DFT results

We ran GGA-PBEsol on C2 Hf1 Si1 (space group P3m1, No. 156) and found that its E$_{form}$ is -0.1 eV atom⁻¹.
When Hf5TiN6 (space group P2/m) is calculated with GGA-PBEsol, the E$_{form}$ is -2.0 eV atom⁻¹.
When As1 Ga3 N2 Sb2 (space group Cm, No. 8) is calculated with GGA-PBEsol, the E$_{form}$ is 0.0 eV atom⁻¹.
We ran GGA-PBE on MgNb2O6 (space group P21212) (remark: doubtful: it includes the strain energy of another functional's geometry) and found that its E$_{form}$ is -2.7 eV atom⁻¹. Experiment gives MgNb2O6 (Pbcn) a formation enthalpy of -2576 kJ/mol (powder, DSC heat of reaction of MgO with Nb2O5).
When Pt1 Sn2 Zn1 (space group P-3m1, No. 164) is calculated with DFT-LDA, the E$_{form}$ is -0.3 eV atom⁻¹.
We ran SevenNet-l3i5 (machine-learned potential) on Mg2HgZn2Te5 (space group R3m) (R3m order with 12% unlike pairs) and found that its E$_{form}$ is -0.6 eV atom⁻¹.
When RuFe2Pt (space group P4/mmm) is calculated with AM05 (remark: doubtful: it includes the strain energy of another functional's geometry), the E$_{form}$ is 0.0 eV atom⁻¹.
We ran revPBE on Ga1 Nb6 Pb1 (space group Pm-3, No. 200) (remark: doubtful: it includes the strain energy of another functional's geometry) and found that its E$_{form}$ is 0.0 eV atom⁻¹.
We ran WC on S5 Sn1 W1 (space group C2, No. 5) (remark: doubtful: it includes the strain energy of another functional's geometry) and found that its E$_{form}$ is -0.2 eV atom⁻¹.
When C4 Mo1 Ta2 V1 (space group C2/m, No. 12) is calculated with GGA-PBEsol, the E$_{form}$ is -0.4 eV atom⁻¹.
When Ag1 H2 K1 O2 (space group Pm, No. 6) is calculated with PBE+D3(BJ) (remark: doubtful: it includes the strain energy of another functional's geometry), the E$_{form}$ is -0.9 eV atom⁻¹.
We ran PET-OMat-S (machine-learned potential) on Al1 Co2 Ni1 (space group P2$_{1}$/m, No. 11) and found that its E$_{form}$ is -0.2 eV atom⁻¹.
When Li8 O6 Sn1 (space group R-3, No. 148) is calculated with GGA-PBEsol, the E$_{form}$ is -1.9 eV atom⁻¹.
When Mn6 S8 Tm1 (space group P1, No. 1) is calculated with GGA-PBE, the E$_{form}$ is -1.0 eV atom⁻¹.
When Bi1 O3 Ti1 (space group R3m, No. 160) is calculated with GGA-PBEsol (remark: doubtful: it includes the strain energy of another functional's geometry), the E$_{form}$ is -2.1 eV atom⁻¹.
We ran GGA-PBE on Ge1 Hf1 O4 (space group Pc, No. 7) and found that its E$_{form}$ is -2.6 eV atom⁻¹.